Simulation summary

With revTPSS, we obtain for hexagonal TaB₂ a bulk modulus of 323 GPa. Measurements on it find a bulk modulus of 336.3 GPa (AlB2-type hexagonal, powder, equation of state from high-pressure X-ray diffraction).
With DFT (PBEsol), we obtain for Al₂Be₃Si₆O₁₈ [P6/mcc] a bulk modulus of 176 GPa. Measurements on Al2Be3Si6O18 (P6/mcc) find a bulk modulus of 181.09 GPa (beryl, single crystal, 298 K, adiabatic, sample of density 2.698 g/cm3, Hill average from single-crystal elastic constants, ultrasonic pulse).
With optB88-vdW, we obtain for B1 CrN a bulk modulus of 255 GPa. In experiments on CrN (Fm-3m), the bulk modulus is 257 GPa (powder, 300 K, synchrotron X-ray diffraction in a large-volume press).
With rev-vdW-DF2, we obtain for NaCl-type NaI a bulk modulus of 17 GPa. When NaI (Fm-3m) is measured, the bulk modulus is 15 GPa (isothermal, static compression).
With revPBE+D3, we obtain for LiAlSi2O6 [C2/c] a bulk modulus of 139 GPa. Experimentally, LiAlSi2O6 (C2/c) has a bulk modulus of 123.5 GPa (spodumene, single crystal, 298 K, adiabatic).
With r²SCAN+rVV10, we obtain for BaB6 [Pm-3m] a bulk modulus of 152 GPa.
Calculations on PbAlO(BO3) [Pnma] with r²SCANh yield a bulk modulus of 90 GPa.
With DFT (PBE), we obtain for cubic BaSnO3 [Pm-3m] a bulk modulus of 134 GPa. When it is measured, the bulk modulus is 145.8 GPa (polycrystal, 95% dense, ultrasonic pulse-echo).
With BLYP, we obtain for V₂GeC MAX phase a bulk modulus of 157 GPa. Experiment gives it a bulk modulus of 165 GPa (MAX phase).
With vdW-DF-cx, we obtain for corundum-type V₂O₃ [R-3c] a bulk modulus of 249 GPa. Experimentally, V2O3 (R-3c) has a bulk modulus of 170.4 GPa (α-Al2O3 type (trigonal), single crystal, 298 K, adiabatic, Hill average, ultrasonic pulse).
With DFT (PBE), we obtain for palmierite-type Sr₃P₂O₈ a bulk modulus of 81 GPa. When Sr3P2O8 (R-3m) is measured, the bulk modulus is 89.5 GPa (powder, room-temperature synchrotron XRD in multianvil press to 20 GPa).
Calculations on Ca₂N [R-3m] with r²SCAN+rVV10, Reuss's bound at 300 K yield a bulk modulus of 33 GPa. Experimentally, Ca2N (R-3m) has a bulk modulus of 45 GPa (synchrotron powder XRD in a diamond-anvil cell at room temperature).
Calculations on L12 Al₃Li with BEEF-vdW yield a bulk modulus of 68 GPa.
Calculations on orthorhombic ZnSb [Pbca] with AM05 yield a bulk modulus of 54 GPa. In the lab, ZnSb (Pbca) shows a bulk modulus of 54.75 GPa (single crystal, 300 K, Hill average of ultrasonic elastic constants).
Calculations on rocksalt NaBr with vdW-DF3-opt2 yield a bulk modulus of 23 GPa. Experiment gives it a bulk modulus of 19.47 GPa (298 K, isothermal).
Calculations on chalcopyrite SnZnP₂ [I-42d] with DFT (PBEsol) yield a bulk modulus of 73 GPa. In the lab, it shows a bulk modulus of 69.4 GPa (chalcopyrite, 298 K).
Calculations on AlNb₂C MAX phase with revPBE+D3 yield a bulk modulus of 195 GPa. Experimentally, AlNb2C (P63/mmc) has a bulk modulus of 165 GPa (polycrystal, ultrasonic speeds of sound).
Calculations on Bi12GeO20 [I23] with r²SCAN+rVV10 yield a bulk modulus of 68 GPa. In the lab, it shows a bulk modulus of 63.3 GPa.
With PBE+D3, we obtain for zircon VGdO₄ a bulk modulus of 128 GPa. Experiment gives VGdO4 (I41/amd) a bulk modulus of 114.6 GPa (powder, ultrasonic measurements).
Calculations on GaTi₂N [P6₃/mmc] with BLYP yield a bulk modulus of 141 GPa. In experiments on GaTi2N (P63/mmc), the bulk modulus is 189 GPa (anvil cell compression).
Calculations on spinel Cr₂ZnS₄ with DFT (LDA) yield a bulk modulus of 103 GPa. In the lab, it shows a bulk modulus of 96 GPa (300 K, synchrotron powder XRD in a diamond anvil cell with helium).
Calculations on B20 CoSi [P213] with AM05 yield a bulk modulus of 248 GPa. Measurements on CoSi (P213) find a bulk modulus of 207 GPa.
With PBEsol, Reuss's bound at 300 K, on the crystal relaxed again in that, we obtain for FeGdO₃ perovskite a bulk modulus of 173 GPa. As measured, FeGdO3 (Pnma) has a bulk modulus of 182.9 GPa (orthorhombic perovskite, single crystal, high-pressure single-crystal X-ray diffraction).
Calculations on barite-type CrBaO₄ with optB86b-vdW yield a bulk modulus of 55 GPa. Experiment gives it a bulk modulus of 53.3 GPa (powder, synchrotron X-ray diffraction in a diamond-anvil cell with helium).
With hybrid DFT (HSE06), we obtain for AlO₂H [Pmn2₁] a bulk modulus of 168 GPa. As measured, AlO2H (Pmn21) has a bulk modulus of 152 GPa (powder, static compression).
Calculations on filled skutterudite Fe₄PrP₁₂ with RPBE yield a bulk modulus of 148 GPa.
Calculations on A15 Mo₃Si [Pm-3n] with B3LYP yield a bulk modulus of 252 GPa.
With r²SCAN+D3, we obtain for scheelite-type WBaO₄ [I4₁/a] a bulk modulus of 66 GPa. In the lab, WBaO4 (I41/a) shows a bulk modulus of 57 GPa.
Calculations on wurtzite AlN [P63mc] with r²SCAN, Reuss's bound at 300 K yield a bulk modulus of 204 GPa. When AlN (P63mc) is measured, the bulk modulus is 202 GPa (wurtzite).
With B3LYP, we obtain for gamma-Ge₃N₄ a bulk modulus of 231 GPa. Experimentally, Ge3N4 (Fd-3m) has a bulk modulus of 296 GPa (γ).
With RPBE, we obtain for O3-CoLiO₂ a bulk modulus of 136 GPa. In experiments on CoLiO2 (R-3m), the bulk modulus is 149.2 GPa.
With PET-OMAD, Reuss's bound at 300 K, on a structure that the potential relaxed and DFT didn't, we obtain for diamond cubic Si [Fd-3m] a bulk modulus of 86 GPa. Experiment gives it a bulk modulus of 98 GPa (isothermal).